Simulation summary

LDA gives a (001) slab of YNiGe2 (Cmcm) (film thickness 8.3 Å) a work function of 4.23 eV.
HSE gives a neutral Rh-on-Mg antisite (Rh_Mg) (12-fold site) in Mg2ZrRh (C2/m) (32 atoms/cell) a density of states within about 0.4 eV of the Fermi level of 0.447 states/eV per atom.
r²SCAN predicts that Co substituting for Ge in orthorhombic MgGeN2 (Pna21) (25% Co) has a theoretical gap between filled and empty levels of 0.540 eV.
r²SCAN predicts that a neutral Ti vacancy (V_Ti) (site 1 of 4) in Ti5Mo3C2N2 (C2) (36 atoms/cell) has a density of states within about 0.4 eV of the Fermi level of 0.507 states/eV per atom.
GGA-PBEsol predicts that a (110) slab of Ta2NbRu2Cu (≈8-Å-thick layer) has a lattice constant a of 4.275 Å, a lattice constant b of 10.06 Å, a mean distance to the nearest neighbour of 2.565 Å and a height between the outermost atoms of 6.836 Å.
HSEsol predicts that a sheet of PdSeICl (P-1) (1 layer) has a theoretical smallest direct gap of 2.185 eV.
mBEEF gives a neutral La vacancy (V_La) in La2CrIr3P4 (P-4m2) (30-atom simulation cell, with respect to the elemental phases) (remark: not the ground state; doubtful: it includes the strain energy of another functional's geometry) a defect formation energy of 5.07 eV.
GGA-PBEsol gives Y3Al (Pm-3m) an energy of formation of -0.20 eV/atom.
HSE gives RbNa5As2 (Immm) a theoretical band gap of 0.35 eV.
r²SCAN predicts that a neutral In interstitial in ZrPdIn2 (P4/mmm) (32-atom cell) has a density of states within about 0.4 eV of the Fermi level of 0.417 states/eV per atom.
LDA predicts that Ca substituting for Y in YVO4 (Cmcm) (25% Ca) has a theoretical widest gap near the Fermi level of 3.332 eV and a theoretical gap between filled and empty levels of 0.000 eV. Measurements on undoped YVO4 (zircon, I41/amd) find a band gap of 3.8 eV (single crystal, optical absorption and reflectance).
GGA-PBEsol predicts that O-site F (F_O) (site 2 of 3) in Cs2LiMnO4 (Cmc21) (on 1 of 16 sublattice sites) has a theoretical widest gap near the Fermi level of 1.173 eV and a theoretical gap between filled and empty levels of 1.173 eV.
r2SCAN+SOC gives a (10-10) slab of SrMgAu2Ga2 (P-3m1) (film thickness 7.7 Å) (remark: doubtful) a density of states within about 0.2 eV of the Fermi level of 0.525 states/eV per atom.
LDA gives Ag substituting for Pt in BaTiPt (P4/nmm) (1 in 8) a density of states within about 0.4 eV of the Fermi level of 1.126 states/eV per atom.
r²SCAN predicts that a (0001) slab of ilmenite-type cobalt titanate (film thickness 18.4 Å) (remark: doubtful: it includes the strain energy of another functional's geometry) has a surface energy of 1.24 J/m2.
GGA-PBEsol gives Pd-site Ag (Ag_Pd) (site 1 of 3) in La2Pd4As3P (P-4m2) (on 1 of 16 sublattice sites) a density of states within about 0.4 eV of the Fermi level of 0.359 states/eV per atom.
PET-OMat-S (machine-learned potential) predicts that Hf6FeSn2 (P-62m) has a shear modulus (Hill average) of 57.56 GPa, a Young's modulus (Hill average) of 147.6 GPa, an elastic constant C11 of 189.6 GPa, an elastic constant C12 of 76.71 GPa, an elastic constant C13 of 88.21 GPa and an elastic constant C33 of 139.0 GPa.
HSE predicts that Sc-site Sn (Sn_Sc) (site 3 of 4) in YSc4AlN6 (P3m1) (8.33% Sn-doped) has a theoretical widest gap near the Fermi level of 1.208 eV and a theoretical gap between filled and empty levels of 0.000 eV.
HSE predicts that Hg substituting for In in delafossite AgInO2 (R-3m) (1 in 7) has a substitution energy of 5.21 eV.
HSE predicts that La6Rh2CoAu (R3) has a density of states within about 0.4 eV of the Fermi level of 0.684 states/eV per atom.
r²SCAN gives CsKZn2As2 (P-3m1) a mean electron mass of 0.09 m_e.
r2SCAN+rVV10 predicts that S-site Se (Se_S) (site 4 of 8) in Ta2WSnS8 (P1) (on 1 of 16 sublattice sites) has a density of states within about 0.4 eV of the Fermi level of 0.328 states/eV per atom.
PET-MAD-S 1.6+D3(BJ) (machine-learned potential) predicts that Na2H2Cl3F (Pm) has an energy of mixing from NaHF2 and NaHCl2 in the Pnnm structure of 22.58 meV/atom.
vdW-DF3-opt2 gives NaLiPbGeCl6 (R3) a hole mass (harmonic mean over directions) of 1.240 m_e and an energy of mixing from Li2PbGeCl6 and Na2PbGeCl6 in the R3 structure of 5.861 meV/atom.
r2SCAN+SOC gives In substituting for Si in stannite Cu2ZnSiTe4 (I-42m) (1 in 4) (remark: doubtful: it includes the strain energy of another functional's geometry) a substitution energy of -0.88 eV.
mBEEF predicts that a neutral Ti-on-Si antisite in TiPtSi (P63mc) (36-atom cell) has a density of states within about 0.4 eV of the Fermi level of 0.483 states/eV per atom.
r²SCAN predicts that a (010) slab of Zr3Ti2TaN6 (C2/m) (film thickness 4.7 Å) has a surface energy of 2.70 J/m2.
DD-PBE0 gives WO3 (P4/nmm) a theoretical widest gap near the Fermi level of 1.855 eV and a theoretical gap between filled and empty levels of 1.855 eV. Measurements on WO3 (P21/c) find a band gap of 2.7 eV (n-type).
r²SCAN gives S substituting for P in Ga4NP2As (P-4m2) (1 in 8) a lattice constant a of 3.750 Å, a lattice constant c of 10.45 Å, a mean distance from the doped site to its 4 nearest neighbours of 2.413 Å and a change in volume per atom of 0.663 %.
r²SCAN gives a (10-10) slab of MgIr2Sn2 (P-3m1) (film thickness 11.6 Å) a mean distance to the nearest neighbour of 2.644 Å, a distance between the film's outermost nuclei of 10.31 Å and a shortest distance between two atoms of 2.557 Å.
r²SCAN predicts that Zr-site Lu (Lu_Zr) in MgZrNb2O8 (P2) (on 1 of 4 sublattice sites) has a lattice constant a of 4.839 Å, a lattice constant b of 5.707 Å, a lattice constant c of 5.094 Å, a mean distance from the doped site to its 6 nearest neighbours of 2.189 Å and a change in volume per atom of 0.811 %.
HSE gives a neutral Hf vacancy (V_Hf) (site 3 of 3) in Hf5Ga2C3 (P-1) (30-atom simulation cell, with respect to the elemental phases) (remark: doubtful: it includes the strain energy of another functional's geometry) a defect formation energy of 5.93 eV.